DFT results

crystal & symmetry & case & functional & remark & result & expt. \\
\hline
SbTaSe4 & Cm & sheet, 1 layer & PBE+D3(BJ) & - & formation energy from the elements -0.27 eV atom⁻¹ & - \\
rhombohedral chromium tribromide & - & 2D sheet, 2 layers thick & HSEsol & - & CBM depth below vacuum 4.61 eV & - \\
KRbCu2Cl3Br3 & Cm & - & PBE & doubtful: it includes the strain energy of another functional's geometry & ΔE$_{mix}$ vs. Cm Rb$_{2}$Cu$_{2}$Cl$_{3}$Br$_{3}$ and Cm K$_{2}$Cu$_{2}$Cl$_{3}$Br$_{3}$ -3.418 meV/atom & - \\
wurtzite cadmium selenide & - & - & LDA & - & mean atomic volume 27.0 Å^3/atom & volume 28.05 Å³/atom (diffraction) \\
Al2AsSb & R3m & Ge substituting for Sb, 1 in 7 & PBEsol & - & ΔE$_{sub}$ 0.63 eV & - \\
SeTe$_{11}$ & P1 & neutral Te-site vacancy (site 4 of 6), Te-rich case, periodic cell with 36 atoms & PBE+D4 & doubtful: it includes the strain energy of another functional's geometry & formation enthalpy 1.13 eV & - \\
Ge$_{4}$HfSi$_{4}$Ti$_{2}$Zr & P2 & - & r2SCAN & - & mean bond length at the Zr site for 10-fold coordination 2.825 Å; mean bond length at the Hf site for 10-fold coordination 2.781 Å & - \\
As$_{2}$Mg$_{6}$PSb & Fmm2 & - & PBEsol & - & electron effective mass m* 0.17 m₀ & - \\
Bi$_{2}$MnSe$_{2}$Te$_{2}$ & P1 & I substituting for Se (next to 3 Bi), 1 out of 8 & SevenNet-0+D3(BJ) (machine-learned potential) & - & ΔE$_{sub}$ -0.23 eV & - \\
AlInO$_{3}$ & C2/m & (100) face, t$_{film}$ = 18.9 Å & PBEsol & - & calculated bandgap 2.54 eV & - \\
orthorhombic silver sulfate & Fddd & (001) face, t$_{film}$ = 15.3 Å & PBE & - & mean NN distance 1.723 Å; film thickness t from the outermost nuclear positions 14.34 Å; minimum interatomic distance 1.487 Å & - \\
InGaP2 & Pmn21 & Si substituting for Ga, under -2.25% of biaxial strain in the (001) plane, 1 in 8 & PBE & - & lattice parameter along the a axis 3.953 Å; lattice parameter b 7.944 Å; cell length c 5.847 Å; mean dopant-site bond length (CN = 4) 2.302 Å; volume change per atom -0.013 % & - \\
TiMo2ReS8 & Pmm2 & point defect P_{S} (next to 2 Mo and 1 Ti), 1 in every 16 substituted & optB88-vdW & - & near-Fermi-level density of states (DOS, window half-width ≈ 0.4 eV) 0.467 states/eV per atom & - \\
ClFSr & P6$_{3}$/mmc & - & PBEsol & - & mean atomic volume 20.2 Å^3/atom & ClFSr (P4/nmm): volume 19.74 Å³/atom (diffraction) \\
S$_{2}$Se$_{2}$SnZr & - & 2D sheet & r2SCAN & - & ionization energy 6.55 eV & - \\
Cd$_{2}$HgSTe$_{2}$ & Imm2 & (010) face, t$_{film}$ = 8.9 Å & SCAN & - & CBM depth below vacuum 4.26 eV & - \\
monoclinic dicopper tin trisulfide & - & (010) face, t$_{film}$ = 11.4 Å & PBE & - & calculated minimum vertical band gap 0.215 eV & - \\
Ge3Si5 & R3m & As substituting for Si (site 3 of 5), 1 in 20 & PBEsol & - & lattice parameter along the a axis 3.917 Å; cell length c 38.23 Å; mean dopant-site bond length (CN = 4) 2.474 Å; volume change per atom 0.265 % & - \\
Al$_{8}$RuTaTi$_{2}$ & Amm2 & neutral Al-on-Ti antisite defect (site 1 of 2), 36-atom supercell, elemental reference states & r2SCAN & doubtful: it includes the strain energy of another functional's geometry & formation enthalpy 2.00 eV & - \\
platinum (Pt) & - & - & LDA & - & near-Fermi-level density of states (DOS, window half-width ≈ 0.2 eV) 1.904 states/eV per atom; Fermi velocity averaged over the Fermi surface 4.107 10⁵ m/s & - \\
AlBN$_{2}$ & P$\bar{4}$m2 & O substituting for N, 6.25% O-doped, at a (001) biaxial strain of -1% (ordered structure's axes) & PBE0 & doubtful: the moment doesn't fit the electron count, so bands are partly filled on this k-mesh & calculated largest spacing between adjacent energy levels near the Fermi level 2.588 eV; calculated HOMO-LUMO energy gap ΔE$_{HL}$ 0.000 eV; net spin magnetisation per cell 0.750 μB; maximum local spin moment 0.207 μB & - \\
Mo2S3Se & P21/m & sheet, 1 layer & LDA (VWN) & - & calculated bandgap 1.63 eV & Mo2S3Se (alloy, P63/mmc): optical gap 1.79 eV (1 layer, photoluminescence) \\
ClIn$_{2}$N & Pmn2$_{1}$ & 2D sheet, 1L & HSE06@PBE & - & CBM depth below vacuum 4.26 eV & - \\
GeO$_{8}$Si$_{3}$ & Immm & - & PBEsol & - & lattice parameter along the a axis 5.458 Å; lattice parameter b 5.979 Å; cell length c 6.027 Å & - \\